1. Sr2ZnS2F2 (P-4m2): HSE06 theoretical smallest direct gap 3.735 eV
2. ordered Cd0.5Hg0.25Zn0.25Se (Cm), -0.8% (001) biaxial strain: TASK theoretical smallest direct gap 1.387 eV
3. ordered CuIn0.5Ga0.5SeTe (C2), +3% (001) biaxial strain: r²SCAN (remark: doubtful: the gap is so narrow that the bands may be crossed or inverted) theoretical smallest direct gap 0.139 eV
4. CsAgHfF6 (P312), under +6.75% shear between [1-100] and [11-20]: HSE12 theoretical smallest direct gap 6.034 eV, energy relative to the unstrained cell 1.818 meV/atom, shear stress 0.386 GPa
5. MgIn2SnAs4 (I-42m): evGW0@r2SCAN theoretical smallest direct gap 0.929 eV
6. In2BiSbS6 (Pmn2_1): HSE06 theoretical smallest direct gap 2.404 eV
7. K2AgSb (Cmcm), -0.75% uniaxial strain along [100]: r²SCAN theoretical smallest direct gap 1.631 eV
8. BaAuSeF (P4/nmm): AM05 theoretical smallest direct gap 0.405 eV
9. ZnBiI (Cmcm): r2SCAN+D3(BJ)-ATM theoretical smallest direct gap 0.199 eV
10. ordered Hg0.5Mg0.5S0.75Se0.25 (Pmm2): GW (G₀W₀@r2SCAN) theoretical smallest direct gap 1.948 eV
11. ordered Mg0.25Hg0.25Zn0.5Se (P3m1): r²SCAN theoretical smallest direct gap 0.891 eV
12. Cd2Zr3O8 (C2/m): HISS+SOC theoretical smallest direct gap 5.824 eV
13. CH5NO2 (Pc), under 1 GPa pressure: DD-RSH-CAM theoretical smallest direct gap 9.754 eV
14. chalcopyrite CdSiAs2 (I-42d), +2% (100) biaxial strain: HSE06 theoretical smallest direct gap 1.295 eV, energy relative to the unstrained cell 5.897 meV/atom, mean in-plane stress, positive in tension 1.932 GPa [experimental value: unstrained CdSiAs2 (I-42d): band gap 1.6 eV]
15. LaAsO3 (R3m): HSE06 theoretical smallest direct gap 5.534 eV
16. Rb2ZrClI3Br2 (Cm): HISS theoretical smallest direct gap 3.383 eV
17. PbSb2O6-type CaSb2O6 (P-31m), -3% biaxial strain in the (0001) plane: mBJ theoretical smallest direct gap 5.492 eV
18. Rh2O3(II)-type Ga2O3, +1% (010) biaxial strain: DSH theoretical smallest direct gap 5.531 eV [experimental value: unstrained Ga2O3 (β, monoclinic, C2/m): smallest direct gap 4.76 eV]
19. Na4SrAs2 (R-3m): M11 theoretical smallest direct gap 4.962 eV
20. ilmenite-type MgSiO3: PBEsol+D3(BJ) theoretical smallest direct gap 6.402 eV [experimental value: MgSiO3 (enstatite, Pbca): band gap 8.8 eV (300 K, normal-incidence specular reflectance)]
21. Rb2AuCuSe2 (C2/m), -2% uniaxial strain along [001]: HSE06 theoretical smallest direct gap 2.329 eV
22. AuAsS2 (Cm): HSE06+D3(BJ) theoretical smallest direct gap 0.722 eV
23. LiBSe2 (I-42d): HSE06 theoretical smallest direct gap 2.860 eV
24. ThNF (R-3m), +0.75% (0001) biaxial strain: PBEsol theoretical smallest direct gap 2.206 eV [experimental value: unstrained ThNF (R-3m): band gap 3.0 eV (approximate experimental value)]
25. scheelite-type YVO4: DD-r2SCANH theoretical smallest direct gap 5.137 eV [experimental value: YVO4 (I41/amd): band gap 3.5 eV]
26. HfTi4S10 (C2/m), +0.8% biaxial strain in the (001) plane: HSE06 theoretical smallest direct gap 0.981 eV
27. PbTi2O5 (Pmmn), at 6 GPa: GW (G₀W₀@PBE) theoretical smallest direct gap 3.804 eV
28. ordered MgSe0.5Te0.5 (R3m), -2.4% (0001) biaxial strain: GLLB-SC theoretical smallest direct gap 3.457 eV
29. BaSiO3 (R-3m), +2.4% (11-20) biaxial strain: HSE12+SOC theoretical smallest direct gap 5.737 eV
30. LiInRuH6 (P312): HSE06 theoretical smallest direct gap 3.215 eV
31. ordered Sn0.75Ge0.25O2 (P-4m2), +2% (110) biaxial strain: WC theoretical smallest direct gap 1.285 eV
32. ZrOHI (R-3m), at 8 GPa: rVV10 theoretical smallest direct gap 2.248 eV